H2VO3 [C2/c] (no spin) was studied in DFT-LDA (remark: doubtful: it includes the strain energy of another functional's geometry), where its energy difference E − E_FM (reference initialized as FM) equals -104.8 meV per V atom.
LaSb2O4Cl [P4/mmm] was studied in r2SCAN meta-GGA, where its Debye temperature derived from elastic moduli equals 293.5 K.
SrRuTeO6 [P312] was studied in r2SCAN0, where its net magnetization equals 0.22 μB/atom.
Within r2SCAN+D3(BJ), C4H16Cl4FeN2 [P21/c] is found to have a cell volume per atom of 11.1 Å³ per atom. When C4H16Cl4FeN2 (P21/c) is measured, the volume is 11.92 Å³/atom (173 K, diffraction).
CuZn7 [Fmmm] (-1.5% (010) biaxial strain) was studied in r2SCAN meta-GGA, where its cell volume per atom equals 13.6 Å³ per atom.
MoNiSb2 [P6_3/mmc] was studied in HSE06 hybrid DFT, where its cell volume per atom equals 18.2 Å³ per atom.
Ni14CoMn [Amm2] was studied in r2SCAN meta-GGA, where its mean density of states in a window of roughly ±0.4 eV centred on E_F equals 1.045 states/eV per atom, its spin polarization near E_F equals -72.35 % and its highest spin moment of any atom equals 3.549 μ_B.
Within r2SCAN meta-GGA, BiZr2As [R-3m] is found to have a calculated band gap E_g of 0.00 eV.